Calculated properties

ZnNbOCl4 (Cm)
functional: DFT-r2SCAN
electronic permittivity: 4.17

YbZnH3 (Pm-3m)
functional: DFT-r2SCAN
formation energy: -0.13 eV per atom

rock salt lutetium monoselenide
functional: linear response in PBEsol
electron-phonon coupling λ: 0.98

orthorhombic PtLuGe (No. 62)
functional: DFT-r2SCAN
width of the hyperbolic range of photon energy: 0.00 eV
chroma C*: 4
lightness L*: 72
redness a*: -2
yellowness b*: 3
least plasma energy over polarisations: 3.75 eV

orthorhombic NiCsP (No. 63)
functional: r2SCAN+rVV10
formation energy: -0.46 eV per atom

ZnBr2 (P3121)
functional: DFT-r2SCAN
formation energy: -1.01 eV per atom
measured: ZnBr2 (I41/acd): formation enthalpy = -328.7 kJ/mol (298 K)

triclinic Ta$_3$Sc$_3$O$_2$Se$_{10}$ (No. 2)
functional: DFT-HSE06
calculated least direct gap: 1.09 eV
calculated band gap with spin-orbit coupling: 0.91 eV

La2HgO2Se2 (P42/nmc)
functional: DFT-HSE06
calculated least direct gap: 2.27 eV

monoclinic ZrHfSe$_3$ (No. 12)
functional: DFT-r2SCAN
width of the hyperbolic range of photon energy: 0.00 eV
chroma C*: 11
lightness L*: 55
redness a*: 11
yellowness b*: -3
least plasma energy over polarisations: 3.24 eV

orthorhombic VLiRb$_2$O$_4$ (No. 36)
functional: DFT-HSE06
calculated band gap: 5.62 eV
measured: optical gap = 3.8 eV (at an unstated temperature, by diffuse reflectance, on a polycrystalline sample)

trigonal lithium triniobate (No. 157)
functional: DFT-HSE06
calculated least direct gap: 4.70 eV
density: 5.16 g/cm³
measured: LiNb3O8 (P21/c): band gap = 3.71 eV (powder, diffuse reflectance)

hexagonal Mo$_3$BaS$_3$ (No. 176)
functional: r2SCAN+rVV10
magnetic moment: 0.00 μB per atom